Simulation summary

According to DFT-PBEsol, Hg₂Al in #65 has an average DOS within approximately ±0.2 eV of the Fermi level of 0.358 states/eV per atom. At the DFT-PBEsol level, ordered Sc₀.₇₅Ga₀.₂₅N in #47 (+1.6% equibiaxial strain in (010)) shows an atomic volume of 11.0 Å3/atom. Experiment gives Zn0.5Cd0.5Se (alloy, F-43m) a band gap of 2.1 eV (experimental value quoted from Adachi's 2009 compilation). According to DFT-HSE06, ordered Zn₀.₅Cd₀.₅Se in #65 has a theoretical electronic band gap of 1.90 eV. At the BEEF-vdW level, NiCu₄ in #87 shows an atomic volume of 12.0 Å3/atom. At the DFT-HSE06 level, BaAu2Sn2 in I4/mmm (on the lattice of BaAu2Ga2) (remark: without LO-TO splitting) shows a maximum zone-center phonon frequency (no LO-TO splitting) of 180 cm^-1. At the DFT-PBEsol level, Ba2AuCu in R3m (-1.2% uniaxial strain along [1-100]) shows an atomic volume of 35.9 Å3/atom. Experiment gives unstrained Mg2SiO4 (Fd-3m) a highest zone-centre phonon of 834 cm⁻¹ (Raman). According to DFT-r2SCAN, γ-dimagnesium silicate (-3.6% equibiaxial strain in (001)) (remark: without LO-TO splitting) has a maximum zone-center phonon frequency (no LO-TO splitting) of 883 cm^-1. At the DFT-HSE06 level, Pb3HgSTe3 in Pm shows a theoretical electronic band gap of 1.20 eV. According to AM05, Al5N4P in I-4m2 has an average DOS within approximately ±0.2 eV of the Fermi level of 0.072 states/eV per atom. At the optPBE-vdW level, HfTaNi4Si4 in Cmmm (at 20 GPa) shows an average DOS within approximately ±0.2 eV of the Fermi level of 0.529 states/eV per atom. According to optB88-vdW, LaTiTaO₆ in #163 (+0.5% equibiaxial strain in (0001)) has a theoretical electronic band gap of 3.53 eV. According to DFT-r2SCAN, BaSrPdAg in #38 has a min. optical phonon freq. at Γ (imag. as negative) of 61.91 cm^-1. At the MACE-MPA-0 (machine-learned potential) level, BeCu2SnTe4 in I-4 (-2.4% uniaxial strain along [100], other dimensions held) shows a total energy per atom referenced to zero strain of 3.393 meV atom⁻¹ and a uniaxial tensile stress (negative in compression) of -1.670 GPa. According to DFT-r2SCAN, Rb₂NaRhI₄Br₂ in #12 (pressure: 4 GPa) has a lattice parameter along the a axis of 12.69 angstrom, a cell length b of 7.458 angstrom, a c of 6.660 angstrom, a crystal density of 5.203 g/cm^3, a ⟨d_NN⟩ of 2.736 angstrom and a shortest Rb–neighbor distance in the first coordination shell of 3.244 angstrom. According to DFT-r2SCAN, TaTi5C3 in P31m has a crystal density of 6.338 g/cm^3, a ⟨d_NN⟩ of 2.121 angstrom, a lattice parameter along the a axis of 5.305 angstrom, a c of 4.904 angstrom and an average distance from the Ta site to its 3 nearest neighbors of 2.158 angstrom. According to optB88-vdW, BaAlGaSn₂ in #119 (remark: doubtful: it includes the strain energy of another functional's geometry) has a formation energy of -0.31 eV/atom. At the HSE06+D3(BJ) level, bismuth tellurium bromide (BiTeBr) in #11 shows an atomic volume of 33.7 Å3/atom. According to LAK, TaCu₂Al in #123 has an atomic volume of 14.6 Å3/atom. At the r2SCAN+SOC level, Mg₃Pd₄Al₂ in #164 shows a formation energy of -0.73 eV/atom. At the r2SCAN+rVV10 level, TlSrFCl₂ in #11 shows a formation energy of -2.50 eV/atom. According to GFN1-xTB (tight binding), ordered Si₀.₅Ge₀.₅ in #166 has an atomic volume of 23.0 Å3/atom. Experiment gives unstrained BaTa2O6 (orthorhombic) a band gap of 4.1 eV. At the DFT-HSE06 level, barium metatantalate (BaTa₂O₆) in #162 ((0001) in-plane biaxial strain of +1.6%, no out-of-plane cell relaxation) shows a theoretical electronic band gap of 5.67 eV. At the PET-OMat-S+D3(BJ) (machine-learned potential) level, Cu2ZnSiSSe3 in Cm (+0.8% biaxial strain in the (001) plane) shows a min. optical phonon freq. at Γ (imag. as negative) of 58.02 cm^-1. According to DFT-PBEsol, MgZn₅O₆ in #164 (under uniaxial strain of +1% in the [0001] direction, other dimensions fixed) (remark: doubtful) has a static k value of 24.5.